Experiment gives Ge1 O4 Zn2 (R-3) a band gap of 4.4 eV (powder, diffuse reflectance). vdW-DF predicts that tetragonal Ge1 O4 Zn2 (I-42m, no. 121) has a calculated min. direct gap of 2.225 eV.
PET-OMat-S (machine-learned potential) predicts that tetragonal Al1 N2 Sc1 (P4/nmm, no. 129) has an atomic volume of 10.2 Å³ per atom.
In experiments on NbPt2 (Immm), the volume is 15.60 Å³/atom (diffraction). PET-OMat-S (machine-learned potential) predicts that NbPt2 (I4/mmm) has an atomic volume of 16.6 Å³ per atom.
optB88-vdW predicts that cubic Al2 Pd1 (Fm-3m, no. 225) (+2.4% biaxial strain in the (001) plane) has a frequency of the lowest Γ-point optical mode (negative values denote imaginary frequencies) of 205.7 cm^-1.
PBEsol+DMFT gives orthorhombic C4 Si3 Ti1 (Amm2, no. 38) (+1% biaxial strain in the (001) plane) a calculated energy gap of 1.40 eV.
r²SCAN gives 2H-YCuO2 (P63/mmc, no. 194) a frequency of the lowest Γ-point optical mode (negative values denote imaginary frequencies) of 37.04 cm^-1, a Tr(κL)/3 at room temperature of 22.77 W/(m·K), a κL (⊥ c, 300 K) of 19.49 W/(m·K), a phonon thermal conductivity along the c-axis at room temperature of 29.35 W/(m·K) and a κl,avg (300 K, no isotope scattering) of 23.16 W/(m·K).
LAK gives Cr3Si-type Nb3Pt (remark: doubtful: it includes the strain energy of another functional's geometry) an E_f of -0.47 eV per atom.
When AgInTe2 (I-42d) at ambient pressure is measured, the highest zone-centre phonon is 168 cm⁻¹ (far-infrared reflectivity). HISS gives AgInTe2 (I-42d) (at 2 GPa) (remark: without LO-TO splitting) a highest-frequency Γ mode without LO–TO splitting of 184 cm^-1.
PBEsol gives monoclinic N1 Zn1 Zr2 (C2/m, no. 12) a density of states within about 0.4 eV of the Fermi energy of 0.499 states/eV per atom and a max. Γ phonon freq. (computed cell) of 526.3 cm^-1.
r²SCAN predicts that trigonal C4 Si1 Ti1 W2 (P3m1, no. 156) (-1% biaxial strain in the (0001) plane) has an atomic volume of 12.1 Å³ per atom.
r²SCAN gives ScGaAl2N4 (P3m1) (remark: without LO-TO splitting) a highest-frequency Γ mode without LO–TO splitting of 785 cm^-1.
r²SCAN gives TiZr2N (Immm) (on the lattice of HfZr2N) (remark: without LO-TO splitting) a highest-frequency Γ mode without LO–TO splitting of 540 cm^-1.
optB88-vdW predicts that tetragonal Ge2 La1 Pd1 Zn1 (I-4m2, no. 119) has an E_f of -0.66 eV per atom.
r²SCAN gives W2B (I4/mcm) (+3% uniaxial strain along [100]) a frequency of the lowest Γ-point optical mode (negative values denote imaginary frequencies) of -94.64 cm^-1.
PET-OMat-S (machine-learned potential) gives rhombohedral K1 Rh1 S2 (R-3m, no. 166) an atomic volume of 24.0 Å³ per atom.
HSE06 gives orthorhombic Al1 Ca1 Ga1 Se4 (Cmcm, no. 63) a calculated energy gap of 1.95 eV.
PBEsol gives MgP2 (I4122) a K0 of 48 GPa.
HISS predicts that hexagonal Au1 C2 Si1 Ti4 (P-6m2, no. 187) has a calculated energy gap of 0.00 eV.
r²SCAN predicts that tetragonal Co2 Ni1 Pt1 (I4/mmm, no. 139) (-3% biaxial strain in the (100) plane) has a unit cell dimension c of 7.239 angstrom, a ρ of 12.98 g/cm3, a mean NN distance of 2.504 angstrom, a shortest Ni–neighbor distance in the first coordination shell of 2.496 angstrom, a distance from nickel to the furthest atom in its first coordination sphere of 2.628 angstrom and a (100) out-of-plane strain of 4.934 %.
HSE06 predicts that magnesite (MgCO3) (R-3c, no. 167) has a calculated min. direct gap of 7.627 eV.
PET-OMAD-S (machine-learned potential) gives trigonal Ge1 Hf3 Sn2 (P3m1, no. 156) (on the lattice of Pb3GeSn2) (remark: doubtful: a control may not isolate what it is meant to, or may not be quite as described; without LO-TO splitting) a highest-frequency Γ mode without LO–TO splitting of 197 cm^-1.
r²SCAN predicts that CrSi2-type TaGe2 (+0.75% shear strain between [0001] and [1-100]) has a frequency of the lowest Γ-point optical mode (negative values denote imaginary frequencies) of 73.13 cm^-1.
HSE03 gives triclinic F6 K3 Zn1 (P-1, no. 2) (-3% biaxial strain in the (001) plane) an atomic volume of 16.3 Å³ per atom.
r²SCAN gives tetragonal Cd1 Cs1 O4 Rb1 Zr1 (I-4, no. 82) (remark: doubtful: the cell and its end members may not have kept one structure) a mixing energy relative to Rb2CdZrO4 and Cs2CdZrO4 in the I-4 structure of 13.82 meV per atom.